With GFN1-xTB (tight binding), we obtain for ordered GaP0.2As0.8 (I-4m2) a volume of 23.7 Å³ per atom.
When unstrained Cu3AsS4 (Pmn21) is measured, the volume is 18.46 Å³/atom (diffraction). Calculations on Cu3AsS4 (P-43m) (+1% (111) biaxial strain) with HSE06 yield a volume of 18.7 Å³ per atom.
With HISS, we obtain for Cu2CdPbSTe3 (Cm) a volume of 28.3 Å³ per atom.
With SevenNet-l3i5 (machine-learned potential), we obtain for the La-Cu-Au-Ag compound LaCuAuAg (R3m) a volume of 21.9 Å³ per atom.
Experiment gives SiO2 (P3121) a volume of 12.58 Å³/atom (diffraction). Calculations on silica (C2) with CHGNet 0.3.0 (machine-learned potential) yield a volume of 17.5 Å³ per atom.
Calculations on the Mg-Pd-Ga compound MgPd2Ga (Cmcm) with r2SCAN+SOC yield a volume of 14.9 Å³ per atom.
With r2SCAN+rVV10, we obtain for Ta5Cr (C2/m) (-1% uniaxial strain along [001]) a volume of 16.8 Å³ per atom.
With MACE-MPA-0 (machine-learned potential), we obtain for the Mo-Al compound Mo3Al (Immm) a volume of 15.5 Å³ per atom.